compound	space group	system	functional	mean atomic volume [Å³/atom]	experiment
Ag$_2$InSbO$_5$	P4mm	-	CHGNet 0.3.0 (machine-learned potential)	15.1	-
Sr$_2$ZrTiO$_6$	I4/m	at 6 GPa	rigid-ion Morse (force field)	12.7	-
Cd$_2$SeTe	P3m1	-1.5% biaxial strain in the (0001) plane	PET-OMat-S (machine-learned potential)	32.5	-
NiCu$_3$	Cmmm	at 1.5 GPa	PBEsol	11.1	-
TaCSi	P3$_2$12	-	r²SCAN	12.0	-
GaB$_5$N$_5$Sb	P3m1	-	r2SCAN+rVV10	10.1	-
LaYO3	P3m1	at 10 GPa	PET-OMat-S (machine-learned potential)	14.1	-
KLaScTaO6	P4mm	-	PBEsol	13.1	-
hcp iridium	-	+1.5% biaxial strain in the (11-20) plane	GFN1-xTB (tight binding)	15.7	unstrained Ir (Fm-3m): volume 14.15 Å³/atom (diffraction)
InGaAs$_2$	P3m1	-	SevenNet-l3i5+D3(BJ) (machine-learned potential)	25.7	-
GeSi$_5$	P2/m	-	PBE	20.9	-
MoSeTe	P$\bar{6}$m2	-	SevenNet-l3i5+D3(BJ) (machine-learned potential)	22.0	-
Y3Mn8Pb4	P63mc	-	PBE	19.4	-
Ga$_7$P$_4$As$_3$	R3	-	GFN1-xTB (tight binding)	23.1	-
KGeAsF2	P-6m2	at 1.5 GPa	PET-MAD-S 1.6 (machine-learned potential)	19.4	-
Zr$_3$NbO$_8$	P4/mmm	at 4.5 GPa	PET-MAD-S 1.6 (machine-learned potential)	10.6	-